| formula | space group | case | method | mean atomic volume [Å3/atom] | measured |
|---|---|---|---|---|---|
| Au$_2$ZnSiSe$_2$Te$_2$ | #5 | - | PBE0 | 26.8 | - |
| TiBi$_2$ScO$_6$ | #146 | - | optPBE-vdW | 13.3 | - |
| Nb$_3$Ti$_2$Mo$_2$ | #166 | - | r2SCAN+SOC | 16.9 | - |
| TeO$_2$ | #46 | - | DFT-PBEsol | 16.2 | TeO2 (P41212): volume 14.70 Å³/atom (diffraction) |
| Re3TiS4Te4 | R3m | - | DFT-PBEsol | 21.4 | - |
| Y$_2$BiC$_2$ | #139 | - | DFT-r2SCAN | 20.7 | - |
| orthorhombic PbZrO$_3$ | - | +3% biaxial strain parallel to (001) | PET-OMat-S (machine-learned potential) | 15.3 | unstrained PbZrO3 (Pbam): volume 14.27 Å³/atom (100 K, diffraction) |
| PbGe$_7$SeTe$_7$ | #8 | - | SevenNet-0 (machine-learned potential) | 29.0 | - |
| Ru$_2$Pt$_2$Ni$_5$ | #12 | - | DFT-PBEsol | 12.2 | - |
| Cu2AlIn5P4S4 | I-42m | - | DFT-PBEsol | 22.4 | - |
| Li2O | Pnma | -3% biaxial strain in the (100) plane | DFT-PBEsol | 7.3 | unstrained Li2O (Fm-3m): volume 8.19 Å³/atom (diffraction) |
| NaAlGeSe4 | I-4 | - | DFT-PBEsol | 26.4 | - |
| MgRu$_2$CoC | #123 | - | rev-vdW-DF2 | 12.3 | - |
| ScTiCu$_2$Si$_2$ | #11 | - | DFT-PBEsol | 14.3 | - |
| Hg$_2$Mg$_3$SSe$_4$ | #160 | - | PET-MAD-S 1.6 (machine-learned potential) | 27.0 | - |
| TiMoVO$_6$ | #163 | - | DFT-r2SCAN | 10.3 | - |